Computed values

r2SCAN run on Au5Sn in R32, -1.5% biaxial strain in the (0001) plane finished: unit-cell parameter a = 5.053 angstrom, lattice constant c = 14.78 angstrom, theoretical density = 16.82 g/cm³, average distance from each atom to its closest neighbor = 2.903 angstrom, minimum first-shell distance around Au = 2.887 angstrom, distance from Au to its farthest first-shell neighbor = 3.014 angstrom [experimental value: unstrained Au5Sn (ζ', hcp, R32): density 17.08 g/cm³; unstrained Au5Sn (R32): a = 5.092, c = 14.333 Å (diffraction)]
LDA run on Sr₂ZnO₂I₂ in No. 12 finished: ΔEf = -2.44 eV/atom
LDA run on AlGa3O6 in R3, +3% biaxial strain in the (0001) plane, other dimensions held finished: CBM effective mass = 0.24 mₑ
SOGGA run on RhPt₅Al₄ in No. 123 (remark: doubtful) finished: electronic density of states near the Fermi level (within about 0.2 eV) = 0.676 states/eV per atom